Formula; Symmetry; Theory; Remark; Compression modulus [GPa]; experimental value
Na3VS2Se2; Cmm2, #35; DFT (PBEsol); -; 9; -
ordered Hf0.5Ti1.5P; I4mm, #107; MACE-MPA-0 (machine-learned potential); -; 149; -
CsLiSe; P4/nmm; PET-OMAD-S (machine-learned potential); -; 20; -
HfTi2SiC4; P3m1; DFT (PBEsol); -; 172; -
YRh3Ga2; P6/mmm, #191; hybrid DFT (HSE06); -; 161; -
ZrAgAu4; F-43m, #216; hybrid DFT (HSE06); -; 141; -
Mo3Mn3Ir3SiGe2; Imm2, #44; DFT (PBEsol); doubtful; 254; -
ordered Sc0.625Ga0.375N; Immm, #71; PET-OMAD-S (machine-learned potential); -; 207; -
chalcopyrite MgSiN2; I-42d, #122; DFT (PBEsol); -; 180; MgSiN2 (Pna21): bulk modulus = 184 GPa (powder)
Rh2CuAl; P4/mmm; PET-OMat-S (machine-learned potential); -; 188; -
MgRuIn; Pmmm, #47; PET-OMat-S (machine-learned potential); -; 81; -
Ca2MgNi2; Immm; PET-OMat-S (machine-learned potential); -; 50; -
Y2LuGaN; P4/mmm, #123; DFT (PBEsol); -; 100; -
RbCaSbCl6; P312, #149; MACE-MPA-0+D3(BJ) (machine-learned potential); -; 13; -
W2Ru5Al; Amm2, #38; DFT (PBEsol); -; 305; -
Ta4C; I41/amd; DFT (PBEsol); -; 244; -
BaSrPtCl; P21/m; MACE-MPA-0 (machine-learned potential); -; 24; -
In2AlNAs2; P3m1, #156; hybrid DFT (HSE06); -; 78; -
Sr3AsBi; Pmmn, #59; SevenNet-0 (machine-learned potential); -; 28; -
Ta5V; Cmmm, #65; SevenNet-l3i5 (machine-learned potential); -; 197; -
ordered Ba0.5Ca0.5As; P-6m2, #187; DFT (PBEsol); -; 43; -
Ti2CuSn; P4/mmm, #123; HSE12s; -; 119; -
HfTi5Mo2Ga4; C2/m, #12; SevenNet-0 (machine-learned potential); -; 138; -
Ba4Tl3InBiAs3; Cm, #8; DFT (PBEsol); -; 34; -